When LaScHfPt2 [F222] is calculated with HSE06, the cell volume per atom is 22.9 Å^3/atom.
We ran r2SCAN on Cr2B [Fddd] and found that its cell volume per atom is 9.2 Å^3/atom. Experimentally, Cr2B (I4/mcm) has a volume of 9.67 Å³/atom (diffraction).
We ran SevenNet-l3i5 (machine-learned potential) on AcLaTl2Te2Se2 [P2/m] and found that its cell volume per atom is 37.7 Å^3/atom.
When Na2MoCl5F [Cm] is calculated with PBEsol, the cell volume per atom is 22.5 Å^3/atom.
We ran BEEF-vdW on La2Y3 [R-3m] and found that its cell volume per atom is 34.3 Å^3/atom.
We ran PBEsol on ordered Sn0.25Si0.75O2 [P-4m2] and found that its cell volume per atom is 19.6 Å^3/atom.
We ran r2SCAN on Hf2Ti3Ge4 [P21/c] and found that its cell volume per atom is 16.8 Å^3/atom.
We ran r2SCAN on ZrNbTa2Si2 [P4mm] and found that its cell volume per atom is 17.4 Å^3/atom.
When ZrMoGe [Pnma] is calculated with r2SCAN, the cell volume per atom is 17.5 Å^3/atom.
We ran r²SCAN+SOC on RuSn5Pb3 [P-62m] and found that its cell volume per atom is 26.5 Å^3/atom.
When LaSc3O6 [R3] is calculated with r²SCAN-L (remark: doubtful: the cell isn't fully relaxed), the cell volume per atom is 12.7 Å^3/atom.
When Heusler MnRu2Ga is calculated with PET-OMat-S (machine-learned potential) (remark: not the ground state), the cell volume per atom is 13.4 Å^3/atom.